Q: What does PET-OMAD-S (machine-learned potential) give for HgZn3S2Se2 (P3m1, no. 156)?
A: The second-order elastic constant C44 is 21.26 GPa, the isotropic Poisson ratio (VRH) is 0.329, the longitudinal sound velocity v_l (polycrystalline) is 4.090 km/s, the transverse sound velocity v_t of the polycrystalline aggregate is 2.064 km/s and the elastic Debye temperature θ_D is 245.0 K.

Task: estimate the r2SCAN result for BaNbB4 (Cmmm, no. 65).
Answer: volume 11.9 Å³ per atom

Task: estimate the PBE0-1/3 result for InGaN2 (R3m, no. 160) (at 4 gigapascals).
Answer: calculated direct band gap 2.664 eV
Experiment gives In0.5Ga0.5N (alloy, wurtzite, P63mc) a band gap of 1.75 eV (film, 295 K, optical absorption).

Q: What does HSE06 give for Sc5SbP4 (Immm, no. 71) (keeping the Y5SbP4 lattice)?
A: The D(E) averaged from about 0.2 eV below to about 0.2 eV above E_F is 0.075 states/eV per atom.

Q: What does AM05 give for SrYNO (P4/mmm, no. 123) (keeping the CaYNO lattice) (remark: doubtful: the gap is so narrow that the bands may be crossed or inverted)?
A: The calculated E_g is 0.05 eV.

Task: estimate the PBEsol result for Pt2CuZn (I4/mmm, no. 139).
Answer: room-temperature resistivity 3.8 micro-ohm cm

Q: What does r2SCAN give for GaAl3N3Sb (Cm, no. 8)?
A: The lowest zone-center optical phonon frequency (negative if imaginary) is 83.07 cm^-1.

Q: What does PBEsol give for cubic BAs (F-43m) (+3% uniaxial strain along [001], other dimensions held) (remark: without LO-TO splitting)?
A: The top zone-centre optical mode is 671 cm^-1.
In experiments on unstrained BAs (zinc blende, F-43m), the highest zone-centre phonon is 698 cm⁻¹ (single crystal, 294 K, Raman spectroscopy).